Simulation summary

formula & space group & method & remark & result & measured \\
\hline
Er2Co2Tl & Cmmm & r²SCAN & 4f moments left out & max. atomic moment 1.51 μB; magnetization 0.00 T; magnitude of the spin polarisation of the Fermi-level density of states 0.0 %; ferromagnetic stabilization energy relative to the lowest competing magnetic order -33 meV per magnetic atom & - \\
BaSc3N & Pm-3m & r²SCAN & the magnetic order is undecided & max. atomic moment 0.04 μB; magnetization 0.04 T; magnitude of the spin polarisation of the Fermi-level density of states 7 %; ferromagnetic stabilization energy relative to the lowest competing magnetic order 0.6 meV per magnetic atom & - \\
orthorhombic CsN2 & #71 & r²SCAN+rVV10 & the magnetic order is undecided & max. atomic moment 0.07 μB; magnetization 0.00 T; magnitude of the spin polarisation of the Fermi-level density of states 0.0 %; ferromagnetic stabilization energy relative to the lowest competing magnetic order -3.3 meV per magnetic atom & - \\
tetragonal YNi4Sn2 & #136 & r²SCAN & the magnetic order is undecided & max. atomic moment 0.21 μB; magnetization 0.09 T; magnitude of the spin polarisation of the Fermi-level density of states 17 %; ferromagnetic stabilization energy relative to the lowest competing magnetic order 2 meV per magnetic atom & - \\
tetragonal ErCr4Al8 & #139 & r²SCAN & 4f moments left out & max. atomic moment 2.86 μB; magnetization 0.00 T; magnitude of the spin polarisation of the Fermi-level density of states 0.0 %; ferromagnetic stabilization energy relative to the lowest competing magnetic order -405 meV per magnetic atom & - \\
FeGa2 & I4/mmm & r²SCAN & - & max. atomic moment 1.71 μB; magnetization 0.00 T; magnitude of the spin polarisation of the Fermi-level density of states 0.0 %; ferromagnetic stabilization energy relative to the lowest competing magnetic order -128 meV per magnetic atom & - \\
orthorhombic FeCoP & #62 & r²SCAN & - & max. atomic moment 2.15 μB; magnetization 0.78 T; magnitude of the spin polarisation of the Fermi-level density of states 42 %; ferromagnetic stabilization energy relative to the lowest competing magnetic order 33 meV per magnetic atom & - \\
tetragonal strontium chromite & #123 & r²SCAN+U & - & max. atomic moment 1.62 μB; magnetization 0.00 T; ferromagnetic stabilization energy relative to the lowest competing magnetic order -58.3 meV per magnetic atom & SrCrO3 (tetragonal perovskite, P4/mmm): ordered moment = 0.8 μB (for Cr, minority tetragonal phase) \\
EuSn2P2 & P-3m1 & r²SCAN & the magnetic order is undecided & max. atomic moment 6.79 μB; magnetization 0.00 T; magnitude of the spin polarisation of the Fermi-level density of states 0.0 %; ferromagnetic stabilization energy relative to the lowest competing magnetic order -1 meV per magnetic atom & - \\
orthorhombic Ba4ScRh5 & #65 & r²SCAN & the magnetic order is undecided & max. atomic moment 0.26 μB; magnetization 0.02 T; magnitude of the spin polarisation of the Fermi-level density of states 10 %; ferromagnetic stabilization energy relative to the lowest competing magnetic order 0.0 meV per magnetic atom & - \\
monoclinic CrVO5 & #5 & r²SCAN & - & max. atomic moment 0.74 μB; magnetization 0.00 T; ferromagnetic stabilization energy relative to the lowest competing magnetic order -1 meV per magnetic atom & - \\
orthorhombic MnFeP & #62 & GGA-PBE & - & max. atomic moment 2.44 μB; magnetization 0.83 T; magnitude of the spin polarisation of the Fermi-level density of states 2 %; ferromagnetic stabilization energy relative to the lowest competing magnetic order 16 meV per magnetic atom & ordered moment = 2.6 μB (for Mn) \\